In2PAs (P-4m2) | PBE+D3(BJ) (remark: doubtful: the gap is so narrow that the bands may be crossed or inverted) | calculated minimum direct band gap: 0.030 eV
GeSi3 (P-4m2) | GW (G0W0@PBE) | calculated minimum direct band gap: 1.155 eV
Zn5MgS6 (P3m1), constrained to the CdZn5S6 lattice | DFT (PBE) | calculated minimum direct band gap: 1.934 eV
SnMg3Si2N6 (P31m), +2% (11-20) biaxial strain | DFT (PBE) | calculated minimum direct band gap: 0.276 eV
WMoSe4, sheet, -2.4% biaxial strain in its plane | DFT (PBEsol) | calculated minimum direct band gap: 1.490 eV
V3In3N8 (P-6), -2.4% biaxial strain parallel to (0001), zero out-of-plane strain | DFT (PBE) (remark: doubtful: the gap is so narrow that the bands may be crossed or inverted) | calculated minimum direct band gap: 0.766 eV
Pb3STe2 (I4/mmm), +1.6% biaxial strain parallel to (001), zero out-of-plane strain | HSE03 | calculated minimum direct band gap: 0.740 eV
21R-SiC (R3m), +1.6% biaxial strain in the (10-10) plane, other dimensions held | WC | calculated minimum direct band gap: 2.841 eV; vs observed: unstrained SiC (3C, F-43m): smallest direct gap = 6.0 eV (298 K)
GeTe, ultrathin sheet | DFT-LDA | calculated minimum direct band gap: 0.781 eV
ZnGaInO4 (R3m), -1.5% (0001) biaxial strain | r2SCAN meta-GGA | calculated minimum direct band gap: 1.588 eV; vs observed: unstrained ZnGaInO4 (R-3m): band gap = 3.5 eV (single crystal)
HfSSe, sheet, +0.8% biaxial strain in its plane | DFT (PBEsol) | calculated minimum direct band gap: 0.699 eV
SnGa4O8 (C2/m), +1.5% (100) biaxial strain | DFT (PBE) | calculated minimum direct band gap: 1.727 eV
Li2SbNbO6 (R-3), -0.75% [0001] uniaxial strain | DFT (PBEsol) | calculated minimum direct band gap: 3.307 eV
ZB GaAs, constrained to the AlAs lattice | HSE06@PBE | calculated minimum direct band gap: 1.188 eV; vs observed: unstrained GaAs (zincblende, F-43m): band gap = 1.42 eV (297 K, earlier measurement quoted from literature)
TaCs3O8 (I-42m) | HSE06@PBE | calculated minimum direct band gap: 5.729 eV
GeBiSbSe4 (R3m) | rev-vdW-DF2 | calculated minimum direct band gap: 0.184 eV
GaIn4P5 (R3m) | DFT (PBEsol) | calculated minimum direct band gap: 0.470 eV; vs observed: Ga0.2In0.8P (alloy, F-43m): band gap = 1.54 eV (single crystal, 300 K, direct, absorption)
tetragonal PtS, -3% (100) biaxial strain | rev-vdW-DF2 | calculated minimum direct band gap: 0.172 eV; vs observed: unstrained PtS (P42/mmc): optical gap = 0.8 eV (298 K)
TaK3O8 (I-42m), -0.8% (001) biaxial strain | DFT (PBEsol) | calculated minimum direct band gap: 3.307 eV
AlIn2ScN4 (C2/m) | DFT-LDA | calculated minimum direct band gap: 1.734 eV
wurtzite CdS | DFT-LDA | calculated minimum direct band gap: 0.927 eV; vs observed: band gap = 2.5 eV (wurtzite, bulk)
La4LuSc3O12 (P-1), +1% uniaxial strain along [001] | vdW-DF2 | calculated minimum direct band gap: 3.849 eV
monoclinic HfO2, +1.5% (001) biaxial strain | HSE06@PBE | calculated minimum direct band gap: 5.927 eV; vs observed: unstrained HfO2 (monoclinic, P21/c): smallest direct gap = 5.61 eV (powder, 300 K, diffuse reflectance)
KNaGeF6 (F-43m), -1.5% biaxial strain in the (001) plane, other dimensions held | GW (G0W0@PBE) | calculated minimum direct band gap: 10.47 eV